DFT results

[rigid-ion Morse (force field)] ZrSiO4 in I-4m2 (remark: doubtful: it relaxed to a cell whose proportions differ from the given one's by over 8%): volume per atom = 11.7 Å³ per atom; vs expt.: ZrSiO4 (I41/amd): volume 10.90 Å³/atom (diffraction)
[r²SCAN+D3(BJ)] ordered In0.75Ga0.25Se0.75S0.25 in P3m1, -1.6% (0001) biaxial strain: calculated minimum direct energy gap = 1.135 eV
[GGA-PBE] AgGaSeTe in P4/mmm: crystal density = 6.845 g/cm3, mean nearest-neighbor separation = 2.855 Å, lattice constant a = 4.038 Å, c lattice constant = 5.717 Å, ⟨d⟩ from the Ag site to its 6 NNs = 2.856 Å
[GGA-PBE] TaW2Mo3C6 in P3m1, +1.5% (0001) biaxial strain: density of electronic states g(E) within roughly 0.4 eV on either side of the Fermi level = 0.303 states/eV per atom, E_strain = 11.14 meV atom⁻¹, average in-plane stress (σxx + σyy)/2 (tensile > 0) = 10.82 GPa
[CHGNet 0.3.0 (machine-learned potential)] beta-TaNO in P2_1/c, -3.6% axial strain along [001] at fixed cross-section: E_strain = 13.35 meV atom⁻¹, uniaxial stress σ (positive in tension) = -10.04 GPa
[DFT-LDA] GeSSe in P3m1: B0 = 45 GPa
[EAM (force field)] AlAg3 in Pm-3m: volume per atom = 16.9 Å³ per atom
[PET-MAD-S 1.6 (machine-learned potential)] h-ScN in P63/mmc, -3% uniaxial strain along [0001]: E_strain = 14.29 meV atom⁻¹, uniaxial stress σ (positive in tension) = -11.96 GPa